First-principles data

At the DFT (PBEsol) level, wurtzite CdS (P63mc) (at 3 GPa) (remark: doubtful) shows a mean electronic relative permittivity of 6.223 and a long-wavelength refractive index (mean over directions) of 2.495. When CdS (P63mc) at ambient pressure is measured, the electronic permittivity is 5.26 and the refractive index is 2.32.

At the AM05 level, W shows a bulk modulus of 335 GPa. Experimentally, W (Im-3m) has a bulk modulus of 323.2 GPa (300 K).

At the r2SCAN meta-GGA level, InP shows a volume of 25.7 Å³/atom. In experiments on it, the volume is 25.03 Å³/atom (diffraction).

According to DFT (PBEsol), ordered Ta₁.₅Nb₀.₅O₅ (Amm2, orthorhombic) (at 1.5 GPa) has a volume of 16.9 Å³/atom.

According to DFT (PBEsol), SnGe₂ (I4/mmm, tetragonal) has a calculated band gap of 0.00 eV.

According to PBE+D3(BJ), W₃NbS₄Se₄ (Pm, monoclinic) (+1.5% [010] uniaxial strain, lateral dimensions fixed) has a density of states within about 0.4 eV of the Fermi level of 0.249 states/eV per atom, an energy relative to the unstrained cell of 2.552 meV/atom and a uniaxial stress, positive in tension of 2.958 GPa.

According to r2SCAN meta-GGA, Ta2CN (Imm2) (Imm2 order with 75% unlike pairs) has a density of states within about 0.4 eV of the Fermi level of 0.482 states/eV per atom and an energy relative to the Imm2 order with 62% unlike pairs of -6.575 meV/atom.

According to optB88-vdW, a 2D sheet of ZrSSe (biaxially strained in plane by +3%) has a hole mass (harmonic mean over directions) of 0.226 m_e, an energy relative to the unstrained cell of 19.02 meV/atom and a mean in-plane stress, positive in tension of 2.365 N/m.

At the DFT-LDA level, cassiterite (SnO₂) shows a calculated band gap of 1.15 eV. Experiment gives it a band gap of 3.59 eV.

According to DFT (PBEsol), PbCl2-type ThO₂ has a lowest optical phonon at the zone centre (negative if imaginary) of 60.17 cm⁻¹, a mean electronic relative permittivity of 5.500 and a long-wavelength refractive index (mean over directions) of 2.345. When ThO2 (Fm-3m) is measured, the electronic permittivity is 4.7 (295 K, infrared ellipsometry) and the refractive index is 2.1113 (at 589 nm).

At the DFT (PBE) level, MgH₄O₂Cl₂ (C2/m, monoclinic) (+1.12% shear, axes [001] and [010]) (remark: without LO-TO splitting) shows a highest zone-center phonon frequency of 3496 cm-1.

According to DFT-LDA, ZrTiO4 (I-4m2) (+2% biaxial strain in the (001) plane) has a strain normal to the (001) plane of -2.565 %.

At the DFT (PBEsol) level, V2WC3 (P-62c) shows a volume of 9.5 Å³/atom.

At the PET-OMat-S (machine-learned potential) level, Cr₂VO₆ (P4̄2₁m, tetragonal) shows a volume of 10.2 Å³/atom.

At the PBE+D4 level, Hg₄SbB₃O₁₀ (Cm, monoclinic) shows a mean electron effective mass of 1.12 m_e.

At the PW91 level, Co₃Ru₂W (P3m1, trigonal) shows a net magnetic moment of 0.51 μB/atom.